Calculated properties

Compound & Symmetry & System & Functional & Remark & Result & lab value \\
\hline
Sr$_2$CrN$_3$ & P$\bar{1}$ & lanthanum substitutional on strontium (site 1 of 2), site fraction 1/12 & hybrid DFT (HSE06) & doubtful & computed maximum gap around the Fermi energy 1.462 eV & - \\
V$_2$Ru$_3$Ge$_2$ & R3m & (11$\bar{2}$0) surface plane, thickness t = 6.2 Å & hybrid DFT (HSE06) & - & electronic DOS in a window of about ±0.2 eV centered on the Fermi energy 0.246 states/eV per atom & - \\
Z phase (NbCrN) & - & (110) surface plane, thickness t = 8.5 Å & optB88-vdW & - & electronic DOS in a window of about ±0.2 eV centered on the Fermi energy 0.455 states/eV per atom & - \\
perovskite lanthanum lutetium oxide & - & yttrium substitutional on lutetium, site fraction 1/8 & hybrid DFT (HSE06) & - & substitution energy 0.01 eV & - \\
Fr$_4$AuBr$_3$ & Cmmm & neutral gold vacancy, 32-atom supercell & SCAN+rVV10 & - & computed maximum gap around the Fermi energy 3.088 eV; computed energy gap between occupied and unoccupied states 0.380 eV & - \\
InSbTe$_2$ & P4/mmm & - & hybrid DFT (HSE06) & - & computed energy gap between occupied and unoccupied states 0.000 eV & - \\
AgCuSnTe$_3$ & P2$_1$/m & neutral antisite tellurium on the silver sublattice, 24-atom supercell & DFT (r2SCAN) & doubtful: the cells may differ in a second way, such as a distortion that only some of them made, so their differences needn't come from the stated change & largest atomic shift in the host crystal 0.418 Å & - \\
Rb$_2$Cu$_2$TiS$_4$ & P4$_2$/mcm & - & r²SCANh & - & computed maximum gap around the Fermi energy 2.493 eV; computed energy gap between occupied and unoccupied states 2.493 eV & optical gap = 2.19 eV (at an unstated temperature, from optical measurements) \\
SrNiO3 & Pm-3m & - & MS-PBEl & - & DOS spin polarization near E$_F$ -17.68 % & - \\
Pt8AgPd3Ge4 & Cm & - & HISS+SOC & doubtful: it includes the strain energy of another functional's geometry & ΔH$_{mix}$ relative to Pt$_2$PdGe (C2/m) and Pt$_2$AgGe (C2/m) 1.223 meV per atom & - \\
Cr3Co5 & Cmmm & - & DFT (PBEsol) & - & electronic DOS in a window of about ±0.4 eV centered on the Fermi energy 1.286 states/eV per atom; DOS spin polarization near E$_F$ -2.65 %; Hill-averaged shear modulus G$_H$ 156.1 GPa; Young's modulus E in the Hill approximation 394.6 GPa; largest single-site spin moment (m$_{max}$) 0.213 μB; ν$_{VRH}$ 0.264 & - \\
BaCoRhGe$_2$ & I$\bar{4}$m2 & (100) surface plane, thickness t = 8.1 Å & DFT (LDA) & doubtful: it includes the strain energy of another functional's geometry & surface energy γ 1.24 J/m² & - \\